{"compound": "CdAg₂SiSSe₃", "space_group": "Cm", "method": "HISS", "calculated minimum direct energy gap [eV]": 2.018}
{"compound": "Ni₂PdPtSi₃Ge", "space_group": "Pm", "method": "MACE-MPA-0 (machine-learned potential)", "v_t (polycrystal) [km s⁻¹]": 2.792, "Debye temperature (elastic) [K]": 386.9}
{"compound": "SrCu12", "space_group": "C2/m", "system": "neutral Cu vacancy (10-fold site), 26-atom cell, Cu-rich", "method": "r2SCAN", "defect formation energy [eV]": 1.18}
{"compound": "Sn₂Ni₃CuSb", "space_group": "Cm", "method": "r2SCAN", "lowest optical phonon frequency at Γ (imaginary shown as negative) [1/cm]": 84.00}
{"compound": "Bi₄Y₅Se", "space_group": "I4/m", "method": "r2SCAN", "a [Å]": 9.822, "lattice parameter c [Å]": 6.239, "crystallographic density D_x [g/cc]": 7.501, "avg. NN distance r_NN [Å]": 3.063, "separation of the closest pair of atoms [Å]": 3.023}
{"compound": "Zr₄Hf₂Sc", "space_group": "R3̄m", "method": "PBEsol", "remark": "without LO-TO splitting", "top zone-centre optical mode [1/cm]": 154}
{"compound": "Ag2ZnIn2S5", "space_group": "Cm", "system": "(010) surface, 4.0 Å film", "method": "PBEsol", "conduction band minimum below the vacuum level [eV]": 4.15}
{"compound": "SnSiGe2", "space_group": "Amm2", "method": "HSE06", "calculated max. energy gap near E_F [eV]": 0.514, "calculated E_gap (HOMO-LUMO) [eV]": 0.514}
{"compound": "Bi₂NiTi₄", "space_group": "I4/mcm", "method": "r2SCAN", "formation enthalpy [eV atom⁻¹]": -0.34}
{"compound": "Ga₃AgAu₄Sr₂", "space_group": "C222", "method": "r2SCAN", "DOS within ~0.4 eV of E_F [states/eV per atom]": 0.400}
{"compound": "Al₃CoRhIr", "space_group": "P4mm", "method": "PET-OMat-S (machine-learned potential)", "cell volume per atom [A^3/atom]": 13.0}
{"compound": "(100)-oriented PdV₄ surface", "space_group": "Fmmm", "system": "9.2 Å slab", "method": "PBEsol", "work function [eV]": 4.00}
{"compound": "Co₂RbSe₂", "space_group": "I4/mmm", "method": "HSE06", "calculated bandgap energy [eV]": 0.00}
{"compound": "TaTiSr₂O₆", "space_group": "Fm3̄m", "system": "Va_{Ti}× defect, supercell of 40 atoms", "method": "r2SCAN", "DOS within ~0.4 eV of E_F [states/eV per atom]": 0.000}
{"compound": "LaRhNiSnSb", "space_group": "P4/nmm", "system": "(100) surface, 8.8 Å film", "method": "HSE12s+SOC", "remark": "doubtful", "DOS within ~0.2 eV of E_F [states/eV per atom]": 0.357}
{"compound": "Mg₂NaRbP₂", "space_group": "P4mm", "system": "Va_{Na}× defect, 24-atom simulation cell, with respect to the elemental phases", "method": "AM05", "remark": "doubtful: it includes the strain energy of another functional's geometry", "defect formation energy [eV]": 1.50}
{"compound": "(010)-oriented Al₄InAs₃Sb₂ surface", "space_group": "Cm", "system": "6.3 Å slab", "method": "HSE12", "calculated bandgap energy [eV]": 1.00}
{"compound": "(110)-oriented Ta₄ZrC₅ surface", "space_group": "I4/mmm", "system": "9.0 Å slab", "method": "HSE06", "calculated bandgap energy [eV]": 0.00}
{"compound": "SrMgGaGe2", "space_group": "I-4m2", "system": "(100) surface, 4.3 Å film", "method": "r2SCAN", "remark": "doubtful: it includes the strain energy of another functional's geometry", "E_surf [J/m²]": 0.81}
{"compound": "Sn₃PbTe₂Se₂", "space_group": "Cmmm", "method": "r2SCAN", "remark": "doubtful: the cell and its end members may not have kept one structure", "enthalpy of mixing ΔH_mix from the Cmmm end members PbSn₃Te₄ and PbSn₃Se₄ [meV per atom]": 41.10}
{"compound": "Nb3Au", "space_group": "Pm-3n", "method": "revTPSS", "DOS within ~0.4 eV of E_F [states/eV per atom]": 1.174}
{"compound": "Zn₂NbHf", "space_group": "P4/mmm", "system": "Va_{Hf}× defect, supercell of 32 atoms", "method": "r2SCAN", "DOS within ~0.4 eV of E_F [states/eV per atom]": 0.646}
{"compound": "(112̄0)-oriented RhTiGe surface", "space_group": "P6₃/mmc", "system": "8.6 Å slab", "method": "vdW-DF3-opt1", "work function [eV]": 4.67}
{"compound": "AlIn₇PAs₇", "space_group": "Pmm2", "system": "Va_{In}× defect (site 4 of 7), 32-atom simulation cell, with respect to the elemental phases", "method": "PET-OMat-S (machine-learned potential)", "defect formation energy [eV]": 3.24}
{"compound": "Al₄Ga₄N₇As", "space_group": "Cm", "system": "Si_{Al} defect (site 1 of 4), 1 of 8 replaced", "method": "LDA", "DOS within ~0.4 eV of E_F [states/eV per atom]": 0.109}
{"compound": "MoWS₂Se₂", "space_group": "C2/m", "system": "nanosheet, 1L", "measured": "MoWS2Se2 (alloy, P63/mmc): optical gap = 1.74 eV (nanostructure, UV-Vis absorbance)", "method": "r2SCAN", "calculated minimum direct energy gap [eV]": 1.821}
{"compound": "(110)-oriented Pd₂Cr₃ surface", "space_group": "I4/mmm", "system": "3.9 Å slab", "method": "HSE06", "remark": "doubtful: it includes the strain energy of another functional's geometry", "E_surf [J/m²]": 1.88}
{"compound": "Mg₃Si₂", "space_group": "P4/mbm", "system": "Va_{Mg}× defect (4-fold site), supercell of 40 atoms", "method": "HSE06", "DOS within ~0.4 eV of E_F [states/eV per atom]": 0.228}
{"compound": "Ge₃Si", "space_group": "R3̄", "method": "r2SCAN+rVV10", "DOS within ~0.4 eV of E_F [states/eV per atom]": 0.171}
{"compound": "(010)-oriented Hg₂CdSe₃ surface", "space_group": "Cc", "system": "6.5 Å slab", "method": "HISS", "conduction band minimum below the vacuum level [eV]": 4.17}
{"compound": "AlInAs₂", "space_group": "Amm2", "system": "Sb_{As} defect (next to 1 As), 1 of 18 replaced", "method": "r2SCAN", "remark": "doubtful: it includes the strain energy of another functional's geometry", "ΔE_sub [eV]": 0.03}
{"compound": "YPt3As", "space_group": "I4mm", "system": "(100) surface, 4.0 Å film", "method": "MS-B86bl", "remark": "doubtful: it includes the strain energy of another functional's geometry", "E_surf [J/m²]": 1.26}